Computed values

According to r²SCAN with HSE06 band edges, Nb on Pb's site in Pb2NbO2(SeO3)2Cl (P21) (site 2a at 0.31 0.45 0.52, in the growth that favours it most) (remark: further charges may be stable) has a formation energy with Fermi level in mid gap of 2.61 eV.
According to DFT-r2SCAN, monoclinic In1 Ir2 O6 (No. 11) has a field gradient Vzz (Ir) of -25.4 ×10²¹ V/m² and a field gradient's asymmetry (Ir) of 0.45.
According to r²SCAN + SOC, monoclinic Fe2 Ni3 Pd2 (No. 12) has a magnetic anisotropy constant of 0.046 MJ/m³ and a magnetic anisotropy energy of 0.0050 meV per magnetic atom.
At the HSE06 + SOC level, electrons in the conduction band of triclinic Bi4 O11 Ta2 (No. 2) shows a highest power factor over relaxation time (600 K) of 11 ×10¹⁰ W/(m K² s) and a highest power factor over relaxation time (900 K) of 12 ×10¹⁰ W/(m K² s).
At the DD-RSH-CAM level, a H interstitial (H$_{\mathrm{i}}$) in monoclinic Al2 As4 Ca3 (No. 15) shows a transition level above valence band (+1/-1) of 0.53 eV and a transition level below conduction band (+1/-1) of 1.34 eV.
According to DFT-r2SCAN, orthorhombic Al1 Ir2 Zr2 (No. 71) has a field gradient Vzz (Ir) of 23.7 ×10²¹ V/m² and a field gradient's asymmetry (Ir) of 0.95.
At the r²SCAN+U level, rhombohedral Cd1 Mg2 O6 Pu1 (No. 146) shows a sizes of spin moments (with spin-orbit coupling, Pu) of 0.00 μB and a net spin moment (with spin-orbit coupling) of 0.00 μB per formula unit.
According to DFT-r2SCAN, the 197Au Mössbauer spectrum of ScPdAgAu (I-4m2) has a quadrupole splitting (Au) of 0.30 mm/s, a field gradient Vzz (Au) of 2.86 ×10²¹ V/m² and a field gradient's asymmetry (Au) of 0.00.
Experimentally, Li (Im-3m) has a longitudinal speed of sound of 6030 m/s (bcc, 293 K), a transverse speed of sound of 2.29 km/s (polycrystal, 295 K, ultrasonic pulse-echo) and a Debye temperature of 344 K (low-temperature value). According to BEEF-vdW, bcc Li has a longitudinal speed of sound of 6.25 km/s, a transverse speed of sound of 2.92 km/s and a Debye temperature of 328 K.
According to r²SCAN + SOC, rhombohedral Ca1 Mn4 Se8 (No. 166) has an orbital moments (spins along c, Ca) of 0.001 μB and an orbital moments (spins along a, Ca) of 0.002 μB.
According to r²SCAN+U, MnAlIrO6 (P-31c) has a field gradient's asymmetry (Ir) of 0.00, a quadrupole coupling size (Ir) of 292 MHz and a highest NQR line (Ir) of 146 MHz.
According to DFT-HSE06, an As monovacancy (V$_{\mathrm{As}}$) in tetragonal Al1 As3 In2 (No. 119) (crystallographic site 2c, frac. coords. [0, 0.5, 0.25]) (remark: further charges may be stable) has a transition level above valence band (+1/-1) of 0.70 eV and a transition level below conduction band (+1/-1) of 0.42 eV.
At the DFT-r2SCAN level, a C interstitial (C$_{\mathrm{i}}$) in melt-quenched amorphous Si$_3$N$_4$ (site average, E$_F$ − E$_V$ = 0, C reference: graphite) (remark: the same calculation in HSE06 failed its lab check in oxides; a learned potential made the glass) shows a formation energy (charge +2) of 1.85 eV, a formation energy (charge +1) of 2.28 eV, a formation energy (charge 0) of 3.01 eV, a formation energy (charge -1) of 4.99 eV and a formation energy (charge -2) of 6.81 eV.
At the DFT-r2SCAN level, La5YAg4 (P4/mmm) shows a field gradient's asymmetry (Y) of 0.00.
According to r²SCAN+rVV10 shifted to the HSE06 gap, C24H8O6 (P21/c) has a direct absorption at 589 nm of 51 per μm.
At the DFT-r2SCAN level, orthorhombic Eu1 Ir2 Pa1 (No. 59) shows a field gradient Vzz (Ir) of -40.6 ×10²¹ V/m² and a field gradient's asymmetry (Ir) of 0.08.
At the HSE06 + SOC level, orthorhombic Ca2 Cd1 P2 (No. 36) shows a undoped Seebeck coefficient (a, 900 K) of -372 μV/K, a undoped Seebeck coefficient (b, 900 K) of 124 μV/K and a undoped Seebeck coefficient (c, 900 K) of -272 μV/K.
According to r²SCAN+rVV10, a cubic titanium carbide (100)/cubic indium oxide (100) stack has an interface dipole of -0.83 eV.
According to DFT-r2SCAN, tetragonal Cu1 La1 Pt2 Ti1 (No. 119) has a field gradient's asymmetry (Pt) of 0.96.
At the r²SCAN + SOC level, p-type carriers in monoclinic Cl2 La3 Si3 (No. 12) (remark: The undoped crystal's own electrons and holes change the coefficient by 10 μV/K or more up to 10²¹ per cm³ at 300 K, up to 10²¹ at 600 K and up to 10²¹ at 900 K, and the second set's often at heavier doping and lower temperature too. Those values, of which some even have their sign reversed, hang on the overlap, and on giving electrons and holes the same relaxation time. r2SCAN can close a real gap. HSE06 gives these bands no gap) shows a Seebeck coefficient at 300 K (doping 1e+18 per cm³) of -5 μV/K, a Seebeck coefficient at 300 K (doping 1e+19 per cm³) of -5 μV/K, a Seebeck coefficient at 300 K (doping 1e+20 per cm³) of -5 μV/K and a Seebeck coefficient at 300 K (doping 1e+21 per cm³) of -12 μV/K.
According to DFT-r2SCAN, tetragonal ordered Mg$_{0.8}$Cd$_{0.2}$S (No. 119) has a rms displacement along one axis at 0 K (Mg) of 0.060 Å, a rms displacement along one axis at 0 K (Cd) of 0.046 Å and a rms displacement along one axis at 0 K (S) of 0.054 Å.
At the DFT-r2SCAN level, CaZr4(PO4)6 (R-3) (at 300 K) shows a frequency below which heat is carried (50%) of 60 cm-1 and a frequency below which heat is carried (90%) of 213 cm-1.
According to r²SCAN+U, monoclinic Cu1 Ni1 O7 P2 (No. 5) has a vibrational free energy (600 K) of -9 meV/atom.
At the r²SCAN+rVV10 shifted to the HSE06 gap level, C12N2F10 (C2/c) shows a theoretical onset above band gap of 0.15 eV.
At the r²SCAN + SOC level, trigonal Co8 Sc3 Sn1 (No. 156) shows an orbital moments (spins along [0.15 −0.15 1], Sn) of -0.004 μB.
According to r²SCAN + SOC, orthorhombic B4 Fe2 V1 (No. 71) has a magnetic anisotropy constant of 0.077 MJ/m³ and a magnetic anisotropy energy of 0.013 meV per magnetic atom.
At the HSE06 + SOC level, p-type carriers in rhombohedral ordered HgTe$_{0.8}$Se$_{0.2}$ (No. 160) shows a Seebeck coefficient at 900 K (doping 1e+19 per cm³) of -2 μV/K.
At the DFT-r2SCAN level, hexagonal Ce4 O1 S6 (No. 186) shows a field gradient Vzz (O) of 0.90 ×10²¹ V/m², a field gradient's asymmetry (O) of 0.00, a quadrupole coupling size (O) of 0.560 MHz and a highest NQR line (O) of 0.168 MHz.
At the DFT-r2SCAN level, trigonal Ir1 O6 Sc1 Sr1 (No. 149) shows a spin wave stiffness of 210 meV Å² and an exchange stiffness of 1.3 pJ/m.
At the DFT-r2SCAN level, triclinic C3 Ca4 S1 (No. 2) shows an electrons per atom (filled shells, C 2p) of 3.6, an electrons per atom (filled shells, S 3p) of 5.4 and a band centre from the Fermi level (filled shells, S 3p) of -4.43 eV.
According to r²SCAN + SOC, tetragonal Co1 Ge1 Mn2 (No. 123) has a magnetic anisotropy constant of 0.052 MJ/m³, a magnetic anisotropy energy of 0.0058 meV per magnetic atom, a magnetic anisotropy field of 0.068 T, a magnetic hardness parameter of 0.13 and a bound on the energy product of 101 kJ/m³.
According to r²SCAN + SOC, tetragonal Ge1 Mn1 Ni2 (No. 123) has a magnetic anisotropy constant of 0.18 MJ/m³ and a magnetic anisotropy energy of 0.021 meV per magnetic atom.